First-principles data

With r2SCAN, we obtain for Ta3W2Mo in #156 a phonon-limited resistivity at 300 K of 8.3 μΩ cm.
With HSE06, we obtain for InGa6As5Sb2 in #44 (+2% (001) biaxial strain) a calculated band gap of 0.46 eV.
Calculations on Ru3Pt in #221 (in the Fe3Pt lattice) with HSEsol yield a density of states within about 0.2 eV of the Fermi level of 0.700 states/eV per atom and a mean Fermi velocity of 7.950 10⁵ m/s.
With PBEsol, we obtain for LaHgHfSb3 in #11 a bulk modulus of 65 GPa.
With r2SCAN, we obtain for Mg2Cd2Zn2SeS5 in #1 a mean electronic relative permittivity of 4.941 and a long-wavelength refractive index (mean over directions) of 2.223.
With vdW-DF3-opt1, we obtain for AgAl in #51 a density of states within about 0.2 eV of the Fermi level of 0.211 states/eV per atom and a mean Fermi velocity of 9.074 10⁵ m/s.
Calculations on PtAuAg2 in P4mm with PBEsol+SOC yield a density of states within about 0.2 eV of the Fermi level of 0.460 states/eV per atom and a mean Fermi velocity of 6.959 10⁵ m/s.
Calculations on Ca6SnO8 in #225 with PBEsol yield a lowest optical phonon at the zone centre (negative if imaginary) of 125.2 cm⁻¹, a mean electronic relative permittivity of 3.629, a mean lattice thermal conductivity at 300 K of 8.029 W/(m K), a mean lattice thermal conductivity at 300 K with a single isotope of each element of 8.124 W/(m K), a long-wavelength refractive index (mean over directions) of 1.905 and a birefringence (extraordinary less ordinary index) of 0.000.
With r2SCAN+D3(BJ), we obtain for As5P3 in #156 (+3% axial strain in the [11-20] direction) a mean transverse strain of -0.850 %.
With r2SCAN, we obtain for chalcopyrite copper gallium sulfide in #122 a volume of 18.6 Å³ per atom. In the lab, CuGaS2 (I-42d) shows a volume of 18.72 Å³/atom (diffraction).
Calculations on Mg2PN3 in #36 (+0.5% axial strain in the [001] direction) with SCAN+rVV10 yield a volume of 10.7 Å³ per atom. As measured, unstrained Mg2PN3 (Cmc21) has a volume of 10.87 Å³/atom (diffraction).
Calculations on AlLaPt in #129 with HSE06 (remark: doubtful: it includes the strain energy of another functional's geometry) yield a formation energy of -1.14 eV per atom.
With LDA, we obtain for NbMoAg2Al4 in #115 a volume of 15.5 Å³ per atom.
Calculations on Sc2Cu3Zn in #164 with PBEsol yield a lowest optical phonon at the zone centre (negative if imaginary) of 74.94 cm⁻¹.
Calculations on Li2YBiTe4 in P2/m with vdW-DF-C09 yield a calculated smallest direct gap of 1.415 eV.
With vdW-DF3-opt1, we obtain for AlBN2 in #31 (pressure: 16 GPa) a volume of 7.6 Å³ per atom.
Calculations on Zn2SnSiP4 in I-4 with PET-MAD-S 1.6 (machine-learned potential) yield a formation energy of -0.33 eV per atom.
Calculations on Al5N3As2 in Cm with r2SCAN yield a density of 3.776 g/cm³, a mean distance to the nearest neighbour of 2.014 Å, a lattice constant a of 11.29 Å, a lattice constant b of 3.451 Å, a lattice constant c of 8.557 Å and a β of the conventional cell of 120.4 °.
Calculations on Fr2AsOClF4 in #107 with PET-MAD-S 1.6 (machine-learned potential) yield a volume of 22.5 Å³ per atom.
Calculations on Pb3Zn2HgTe6 in C2/m with PBEsol (remark: without LO-TO splitting) yield a highest zone-center phonon of 126 cm⁻¹.
With r2SCAN, we obtain for Ba2IrZnO6 in #225 (-2% (001) biaxial strain) (remark: not the ground state; without LO-TO splitting) a highest zone-center phonon of 756 cm⁻¹.
Calculations on NaAg2BiBrCl5 in #1 with rVV10 (remark: doubtful: it includes the strain energy of another functional's geometry) yield an energy of mixing from NaAg2BiBr6 and NaAg2BiCl6 in the R3 structure of 1.678 meV/atom.
With PBEsol, we obtain for ordered Cd0.4Hg0.6Se in #160 a volume of 28.6 Å³ per atom.
Calculations on BaSrLaTaO6 in R3 with HSE06+BSE (remark: doubtful) yield a binding energy of the lowest direct exciton of 0.807 eV, an energy of the lowest bright exciton of 4.762 eV and a refractive index at 589 nm with excitons of 2.161.
Calculations on ordered ScIn0.5Al0.5 in #123 with PET-MAD-S 1.6 (machine-learned potential) yield a highest zone-centre vibration of the computed cell of 297.1 cm⁻¹.
Calculations on Ti2Se3 in #167 with PET-OMat-S (machine-learned potential) yield an elastic constant C44 of 71.34 GPa, a Poisson's ratio (Hill average) of 0.237, a longitudinal speed of sound in a polycrystal of 5.111 km/s, a transverse speed of sound in a polycrystal of 3.000 km/s and an elastic Debye temperature of 359.9 K.
With optB88-vdW, we obtain for PdAl2 in #225 a volume of 17.7 Å³ per atom.
Calculations on LaIn2AuO6 in #2 with PBEsol yield a volume of 13.7 Å³ per atom.
Calculations on Fe5Al4Si in #123 (+3% (110) biaxial strain) with PBEsol yield a calculated band gap of 0.00 eV.
Calculations on Zr2FeZn in P4/mmm with PBEsol yield a density of states within about 0.2 eV of the Fermi level of 0.693 states/eV per atom, a mean Fermi velocity of 3.157 10⁵ m/s, a spin polarisation near the Fermi level of 17.03 %, a shear modulus (Hill average) of 36.50 GPa, a Young's modulus (Hill average) of 100.2 GPa and an elastic constant C11 of 200.5 GPa.
With PBEsol, we obtain for MnFe2 in #63 a bulk modulus of 323 GPa.
Calculations on Ni4Mg3In5 in P-43m (on the lattice of Pt4Mg3In5) with r2SCAN yield a density of states within about 0.4 eV of the Fermi level of 0.563 states/eV per atom.